Calculations on ZrGeO4 in P21212 with rigid-ion Morse (force field) yield a shear modulus (Hill average) of 121.4 GPa and a Young's modulus (Hill average) of 314.9 GPa.
Calculations on ZrNb2N3 in Immm with r2SCAN yield a density of states within about 0.2 eV of the Fermi level of 0.373 states/eV per atom.
Calculations on ordered Cs₀.₅Rb₀.₅PbI₃ in P4/mmm with PBEsol yield a calculated band gap of 1.14 eV.
Calculations on Cu2InGaO4 in P2/m (-3% uniaxial strain along [100], other dimensions held) with PET-MAD-S 1.6 (machine-learned potential) (remark: without LO-TO splitting) yield a top optical phonon of 710 cm⁻¹.
Calculations on Sn4SiC3 in P3m1 with MACE-MPA-0 (machine-learned potential) yield a volume of 18.1 Å³ per atom.
Calculations on ZnCdMgS₃ in P3m1 with PET-OMAD-S (machine-learned potential) yield a bulk modulus of 62 GPa.
With PET-OMAD-S (machine-learned potential), we obtain for CdSbInS4 in I-4 (remark: without LO-TO splitting) a top optical phonon of 298 cm⁻¹.
With MEAM (force field), we obtain for CoFe₂ in Fmmm ((010) biaxial strain, ε = +1.5%) an energy relative to the unstrained cell of 6.041 meV/atom and a mean in-plane stress, positive in tension of 5.416 GPa.
With PBE, we obtain for Al₆GaP₇ in R3m a mean electron mass of 0.33 electron masses.
Calculations on SnRuSr₂O₆ in C2/m ((100) biaxial strain, ε = +2%) with MACE-MPA-0 (machine-learned potential) yield a volume of 13.6 Å³ per atom.
In the lab, unstrained In3PAs2 (alloy, F-43m) shows a band gap of 0.7 eV (0 K, transmission edge and photoluminescence). Calculations on In3PAs2 in I-4m2 (+3% biaxial strain in the (001) plane) with r2SCAN (remark: doubtful: so small a gap may close between the k-points) yield a calculated band gap of 0.09 eV.
Calculations on AlPtCo in P3m1 with PBEsol yield a density of 11.92 g/cm³, a mean distance to the nearest neighbour of 2.474 Å, a lattice constant a of 2.738 Å, a lattice constant c of 6.031 Å and a mean distance from the Al site to its 12 nearest neighbours of 2.622 Å.
Calculations on Y2ScGaN4 in R3m with LDA yield a volume of 12.0 Å³ per atom.
With PBE, we obtain for Cs2TaNbO6 in Pmm2 (remark: without LO-TO splitting) a top optical phonon of 847 cm⁻¹.
Calculations on LuSiGeNbO8 in I-4m2 (on the lattice of LaSiGeNbO8) with LDA (remark: doubtful) yield a hole mass (harmonic mean over directions) of 3.084 m_e.
Calculations on h-MgO in P63/mmc with SevenNet-0 (machine-learned potential) yield a lowest optical phonon at the zone centre (negative if imaginary) of 271.3 cm⁻¹.